At the PBE level, UNb$_{5}$B$_{4}$ (P4/m, No. 83) shows an atomic volume of 13 A^3/atom. According to r2SCAN+rVV10, SrIn2P2 (P63/mmc) has an atomic volume of 26 A^3/atom. In the lab, it shows a volume of 25.86 Å³/atom (90 K, diffraction).